Calculations on Rb2AlH5 [P4/mmm] (in the unit cell of Cs2AlH5) with HSE06 yield a lowest ω_opt(Γ) (< 0 if imaginary) of 18.41 1/cm.
In experiments on unstrained InVO4 (Cmcm), the volume is 13.53 Å³/atom (diffraction). With LDA, we obtain for orthorhombic InVO4 (biaxially strained by -0.75% in the (100) plane) a mean atomic volume of 13.1 Å³ per atom.
Calculations on ordered TiAsTe0.5Se0.5 [Imm2] with PET-MAD-S 1.6 (machine-learned potential) yield a highest Gamma-point phonon wavenumber of the calculated cell of 293.8 1/cm and an energy of mixing ΔE_mix (reference states: TiAsTe and TiAsSe, both in space group Immm) of 22.00 meV/atom.
When unstrained V2O5 (Pmmn) is measured, the highest zone-centre phonon is 992 cm⁻¹ (Raman spectroscopy). With MACE-MPA-0 (machine-learned potential), we obtain for α-V2O5 [Pmmn] (+4.5% [010] uniaxial strain, lateral dimensions fixed) (remark: doubtful: it relaxed to a cell whose proportions differ from the given one's by over 8%; without LO-TO splitting) a top zone-centre optical mode of 1015 1/cm.
Calculations on Fr2MoCuI6 [Fm-3m] (1 GPa) with PBE0 (remark: not the ground state; doubtful: the step to a band edge, which was taken from another method's bands, may not hold here) yield a calculated band-gap energy of 1.97 eV.
Calculations on PbSn4S5 [R-3m] with rSCAN (remark: doubtful: it includes the strain energy of another functional's geometry) yield a ΔEf of -0.45 eV per atom.
Calculations on InAl2AsSb2 [P3m1] with RPA@r2SCAN yield a ΔEf of -0.31 eV per atom.
With r²SCAN, we obtain for TiNb2Pt [P42/mmc] an ab-plane electron-phonon resistivity at 300 K of 52.65 μΩ-cm, a phonon-induced electrical resistivity in the c direction at 300 K of 30.10 μΩ-cm, a dimensionless electron–phonon coupling λel-ph of 0.478 and a mean free path le of conduction electrons at 300 K of 4.204 nm.